Task: estimate the HSE06 hybrid DFT result for a missing Ti atom (v$_{\mathrm{Ti}}$) in Cu$_{2}$Te$_{3}$Ti in C2/m.
Answer: transition level ε(2−/3−) measured from the VBM 0.39 eV and transition level ε(2−/3−) measured down from the CBM 0.00 eV

Task: estimate the r²SCAN + SOC result for electrons in 51R-SiC in R3m.
Answer: thermopower S with 1e+18 carriers/cm³ at 900 K -666 uV/K, thermopower S with 1e+19 carriers/cm³ at 900 K -468 uV/K, thermopower S with 1e+20 carriers/cm³ at 900 K -273 uV/K and thermopower S with 1e+21 carriers/cm³ at 900 K -100 uV/K

Q: What does r²SCAN+rVV10 give for F$_{2}$OSi in P2$_{1}$?
A: The square root of the a-axis mean-square displacement of Si at 298 K is 0.146 Å, the root mean square displacement (RMSD) of Si along the crystallographic b axis at 298 K is 0.133 Å, the root-mean-square displacement of silicon along the c axis at 298 K is 0.139 Å, the square root of the a-axis mean-square displacement of O at 298 K is 0.181 Å, the root mean square displacement (RMSD) of O along the crystallographic b axis at 298 K is 0.157 Å and the root-mean-square displacement of oxygen along the c axis at 298 K is 0.171 Å.

Q: What does r2SCAN meta-GGA give for Y2ScZn in P4mm?
A: The Y 4d projected DOS at the Fermi level (states/eV per Y atom) is 0.96, the Sc 3d projected DOS at the Fermi level (states/eV per Sc atom) is 0.91 and the Zn 3d projected DOS at the Fermi level (states/eV per Zn atom) is 0.009.

Task: estimate the r2SCAN meta-GGA result for trigonal KNaTeO3·3H2O in #159 (T = 300 K).
Answer: percentage of the inverse lifetime of heat-carrying phonons due to four-phonon collisions 11 and tunnelling contribution as a percentage of thermal conductivity 35

Q: What does r2SCAN meta-GGA give for CaIr4Sn6 in I-42m?
A: The zz component of the Ir electric-field-gradient tensor in its principal axis system is 6.37 ×10²¹ V/m² and the η$_{Q}$(Ir) is 0.83.

Q: What does r2SCAN meta-GGA give for the 193Ir Mössbauer spectrum of Mg2IrSn2 in C2/m?
A: The QS(Ir) is -1.93 mm/s, the zz component of the Ir electric-field-gradient tensor in its principal axis system is -11.9 ×10²¹ V/m² and the η$_{Q}$(Ir) is 0.59.

Q: What does r2SCAN meta-GGA give for the Mössbauer hyperfine parameters of 189Os in Br$_{10}$Ce$_{6}$Os in P-1?
A: The Os quadrupole coupling constant is -39.04 mm/s, the zz component of the Os electric-field-gradient tensor in its principal axis system is -54.8 ×10²¹ V/m² and the η$_{Q}$(Os) is 0.12.

Task: estimate the G0W0@PBE result for CuNb3O8 in P21/c (on the r2SCAN structure).
Answer: computed direct gap E$_{g}$^dir 1.53 eV
Measurements on CuNb3O8 (P21/c) find a smallest direct gap of 1.45 eV (powder, optical absorption edge).

Q: What does r2SCAN meta-GGA give for the Mössbauer hyperfine parameters of 197Au in AgAuLa$_{2}$ in Pmc2$_{1}$?
A: The QS(Au) is -2.08 mm/s, the zz component of the Au electric-field-gradient tensor in its principal axis system is -18.6 ×10²¹ V/m² and the η$_{Q}$(Au) is 0.57.

Q: What does r2SCAN meta-GGA give for AuIn$_{5}$Sr in P4/mmm?
A: The zz component of the Au electric-field-gradient tensor in its principal axis system is 1.70 ×10²¹ V/m² and the η$_{Q}$(Au) is 0.00.

Q: What does r²SCAN+rVV10 give for the Mössbauer hyperfine parameters of 197Au in AuCeCsTe$_{3}$ in Cmcm?
A: The QS(Au) is -0.55 mm/s, the zz component of the Au electric-field-gradient tensor in its principal axis system is -5.21 ×10²¹ V/m² and the η$_{Q}$(Au) is 0.14.

Q: What does r2SCAN meta-GGA give for CrNi$_{4}$ in Immm?
A: The net spin moment is 0.44 μ_B/atom.

Q: What does GW (G0W0@r²SCAN) give for Ag2ZnSnTeS3 in Cm?
A: The computed energy band gap is 1.07 eV.

Q: What does r2SCAN meta-GGA give for Ag$_{2}$Au$_{2}$Mg$_{3}$ in C2/m?
A: The zz component of the Au electric-field-gradient tensor in its principal axis system is -4.96 ×10²¹ V/m², the η$_{Q}$(Au) is 0.20, the Au NQCC (absolute value) is 65.5 MHz and the highest Au NQR frequency is 33.0 MHz.

Task: estimate the evGW0 result for AgCl$_{6}$Cs$_{2}$Sb double perovskite (using the r2SCAN-rVV10 relaxed structure).
Answer: computed energy band gap 3.16 eV